Computed values

intermetallic Sc2FePd (P4/mmm) was studied in DFT-HSE06, where its V/N equals 16 Å³/atom.
Within DFT-PBEsol, intermetallic ZrTiTa4Mo6 (C2/m) is found to have a V/N of 16 Å³/atom.
Within optB88-vdW, wurtzite CdTe (P63mc) (-1% [0001] uniaxial strain) is found to have a V/N of 36 Å³/atom. Experiment gives unstrained CdTe (F-43m) a volume of 34.01 Å³/atom (diffraction).
Within DFT-PBEsol, the magnesium cadmium telluride MgCdTe2 (P-4m2) is found to have a V/N of 34 Å³/atom.
intermetallic TiNbAl (P63/mmc) was studied in DFT (LDA), where its V/N equals 16 Å³/atom.
CdI2-type O2Pt was studied in DFT (LDA), where its V/N equals 11 Å³/atom.
As2Ga3Sb (Cm) was studied in DFT-PBEsol, where its V/N equals 25 Å³/atom.
Within DFT-r2SCAN, macedonite (O3PbTi) (biaxially strained by +2% in the (110) plane) is found to have a V/N of 14 Å³/atom. In the lab, unstrained O3PbTi (P4mm) shows a volume of 12.62 Å³/atom (298 K, diffraction).
the magnesium zinc oxide MgZnO2 (P-6m2) (under an applied pressure of 2 GPa) was studied in SevenNet-l3i5+D3(BJ) (machine-learned potential), where its V/N equals 11 Å³/atom.
Within MS-PBEl, intermetallic CaZn2 (Fd-3m) is found to have a V/N of 20 Å³/atom.
half-Heusler AsIrTi (biaxially strained by +0.5% in the (001) plane) was studied in DFT-PBEsol, where its V/N equals 17 Å³/atom.
intermetallic NaLi2Bi (Immm) was studied in SevenNet-0 (machine-learned potential), where its V/N equals 22 Å³/atom.
Within DFT-r2SCAN, the tantalum vanadium molybdenum oxide TaV2MoO6 (R3) (remark: doubtful) is found to have a V/N of 11 Å³/atom.
C40 CrSi2 (P6222) (biaxially strained by -1% in the (0001) plane) was studied in DFT-HSE06, where its V/N equals 11 Å³/atom. As measured, unstrained CrSi2 (P6422) has a volume of 12.02 Å³/atom (diffraction).
Co2NiP6Si3 (C2) was studied in DFT (LDA), where its V/N equals 16 Å³/atom.
Within DFT-PBEsol, the lanthanum nickel germanide La2Ni3Ge (P-6m2) (biaxially strained by -0.5% in the (0001) plane) is found to have a V/N of 19 Å³/atom.
Within PET-OMat-S (machine-learned potential), Ge2SiSn2 (R3m) is found to have a V/N of 28 Å³/atom.
Be2Cu (Fd-3m) was studied in PET-OMat-S (machine-learned potential), where its V/N equals 9 Å³/atom.
Within DFT-PBEsol, the barium titanium tin oxide Ba2TiSnO6 (Fm-3m) (under an applied pressure of 3 GPa) is found to have a V/N of 13 Å³/atom.
Within DFT-r2SCAN, half-Heusler GeIrTa (biaxially strained by -2% in the (110) plane) is found to have a V/N of 17 Å³/atom.
SSeSn4Te2 (R-3m) (under an applied pressure of 6 GPa) was studied in vdW-DF2, where its V/N equals 29 Å³/atom.
Pb2SeTe (R3m) was studied in r²SCAN+rVV10, where its V/N equals 40 Å³/atom.
Ag (Fm-3m) (+1.5% biaxial strain in the (110) plane) was studied in DFT (LDA), where its V/N equals 16 Å³/atom. Measurements on unstrained Ag (Fm-3m) find a volume of 16.87 Å³/atom (diffraction).
Within GAM, intermetallic Cr2MoRh6Pt3 (C2/m) is found to have a V/N of 15 Å³/atom.